Calculated properties

HSE06@PBE run on scotlandite (PbSO3), shear strain of +2.4% between the [010] and [100] directions finished: calculated smallest valence-to-conduction band gap at the same k-point = 4.359 eV
r²SCAN run on LiGaTe2 (space group I4/mcm), on the lattice of InGaTe2 finished: nearest-neighbor distance averaged over all atoms = 2.845 Å, average of the 10 shortest interatomic distances from the Li site = 3.553 Å
PBEsol run on tetragonal HfPt2 (space group I4/mmm) finished: V/N = 16.8 Å3/atom
r²SCAN run on monoclinic Ag2YGaGeO6 (space group C2) finished: effective mass of electrons = 0.47 m_0
GFN1-xTB (tight binding) run on orthorhombic SnGe3C6 (space group Imm2) finished: D(E) averaged from about 0.2 eV below to about 0.2 eV above EF = 0.145 states/eV per atom
HSE12s run on orthorhombic NiPt2Cu3 (space group Pmmm) (remark: doubtful) finished: lowest zone-centre optic mode frequency (negative when imaginary) = -233.1 cm⁻¹
PBEsol run on Sn5TeSe4 (space group C2/m), at 3 GPa finished: V/N = 25.9 Å3/atom
PBEsol run on rhombohedral CrNbO3 (space group R-3c) (remark: doubtful: two programs disagree under PBEsol) finished: R(589 nm) = 34.07 %, imaginary part of the refractive index at 589 nm = 1.616
PBEsol run on rhombohedral CdSnO3 (space group R-3c) (remark: doubtful) finished: one-third of the trace of the high-frequency dielectric tensor = 5.326, isotropically averaged refractive index n(λ → ∞) = 2.308
HSE06+D3(BJ) run on monoclinic C4H9NO4Se (space group Pc), pressurized to 3 GPa finished: V/N = 8.6 Å3/atom
r²SCAN run on trigonal ScTa6Nb2 (space group P-3m1) finished: V/N = 18.6 Å3/atom
HSE06+D3 run on monoclinic C2H7NS (space group Cc), pressurized to 4.5 GPa finished: lattice parameter along the a axis = 4.936 Å, calculated density = 1.506 g/cm³, nearest-neighbor distance averaged over all atoms = 1.137 Å, minimum distance from C to its nearest neighbors = 1.088 Å, distance from carbon to the furthest atom in its first coordination sphere = 1.092 Å, relative change in volume ΔV/V0 = -17.64 % [measured: C2H7NS (Cc): a = 5.187, b = 9.311, c = 8.847 Å (193 K, X-ray diffraction, on the paper's own axes)]
rVV10 run on tetragonal IrSi4O10 (space group P4/ncc) finished: lowest zone-centre optic mode frequency (negative when imaginary) = -44.54 cm⁻¹
r²SCAN run on trigonal PtAuBi2 (space group P-3m1) finished: calculated bandgap energy = 0.00 eV
PBEsol run on monoclinic FeNbO4 (space group P2/c), -2% equibiaxial strain in (001) finished: V/N = 10.6 Å3/atom [measured: unstrained FeNbO4 (P2/c): volume 10.82 Å³/atom (diffraction)]
HSE06 run on cubic LiMgPtBi (space group F-43m) finished: bulk modulus B0 = 83 GPa